DFT (r2SCAN) predicts that tetragonal AgNi4La2P3 (P-4m2) has a formation energy of -0.8 eV/atom.
r²SCAN+rVV10 gives monoclinic PaAg2Rb2Te4 (C2/m) a formation energy of -0.9 eV/atom.
r²SCAN+rVV10 predicts that Y6CS2 (C2/m) has a formation energy of -1.1 eV/atom.
DFT (r2SCAN) gives monoclinic Zn2La4S (C2/m) a formation energy of -0.8 eV/atom.
DFT (r2SCAN) predicts that 211 MAX phase vanadium aluminium carbide has a formation energy of -0.6 eV/atom. When it is measured, the formation enthalpy is -188.3 kJ/mol (298 K, from measured equilibrium temperature).
r²SCAN+rVV10 predicts that monoclinic GaCuTe4Cl4 (P2_1/c) has a formation energy of -0.7 eV/atom.
DFT (r2SCAN) gives tetragonal Ga4Ir5Mg (P4/mmm) a formation energy of -0.5 eV/atom.
r²SCAN+rVV10 predicts that monoclinic CuPbRbCl6 (C2) has a formation energy of -1.2 eV/atom.
DFT (r2SCAN) gives EuZrP2 (R-3m) a formation energy of -1.6 eV/atom.
r²SCAN+U+rVV10 gives trigonal IrFeCl6 (P-31c) a formation energy of -0.9 eV/atom.
DFT (r2SCAN) gives RbLiNp2S4 (Cmcm) a formation energy of -1.9 eV/atom.
DFT (r2SCAN) predicts that orthorhombic Al4PdSr (Pmma) has a formation energy of -0.5 eV/atom.
DFT (r2SCAN) predicts that K4Cu4OCl10 (C2/c) has a formation energy of -1.4 eV/atom.
r²SCAN+U predicts that trigonal V2NiCeO8 (P-3m1) has a formation energy of -2.4 eV/atom.
DFT (r2SCAN) gives URu2Si2 (I4/mmm) a formation energy of -0.8 eV/atom.
r²SCAN+rVV10 predicts that monoclinic C16H12BrNO3 (P2_1) has a formation energy of -0.2 eV/atom.
DFT (r2SCAN) gives orthorhombic SnRhY (Pnma) a formation energy of -0.9 eV/atom.
DFT (r2SCAN) predicts that tetragonal Ga4NbMg2 (I4/mmm) has a formation energy of -0.2 eV/atom.
r²SCAN+rVV10 gives orthorhombic UAgRbSe3 (Cmcm) a formation energy of -1.3 eV/atom.
DFT (r2SCAN) gives rhombohedral Ga6PtRhBa2 (R-3m) a formation energy of -0.7 eV/atom.
DFT (r2SCAN) predicts that tetragonal CuPt2ScSr (I-4m2) has a formation energy of -0.8 eV/atom.
DFT (r2SCAN) gives tetragonal Ca2OTe (P4/nmm) a formation energy of -2.5 eV/atom.
DFT (r2SCAN) gives tetragonal PtNi2Ta2 (P4/mbm) a formation energy of -0.5 eV/atom.
DFT (r2SCAN) gives tetragonal PdIrV2 (P4/mmm) a formation energy of -0.4 eV/atom.
DFT (r2SCAN) gives tetragonal CdAcSbO (P4/nmm) a formation energy of -1.9 eV/atom.
DFT (r2SCAN) predicts that tetragonal InIrLa2 (P4/mmm) has a formation energy of -0.6 eV/atom.
DFT (r2SCAN) gives Mn4SnS8 (R-3m) a formation energy of -0.8 eV/atom.
DFT (r2SCAN) gives orthorhombic Au2Pt2Ba5 (Cmce) a formation energy of -0.8 eV/atom.
DFT (r2SCAN) gives cubic NpGaK2O6 (Fm-3m) a formation energy of -2.3 eV/atom.
r²SCAN+rVV10 gives triclinic C7H12ClNO3S (P-1) a formation energy of -0.4 eV/atom.
DFT (r2SCAN) gives cubic Cu3BaAs3 (Pm-3n) a formation energy of -0.4 eV/atom.
DFT (r2SCAN) predicts that rhombohedral Cu7Mg6 (R-3m) has a formation energy of -0.1 eV/atom.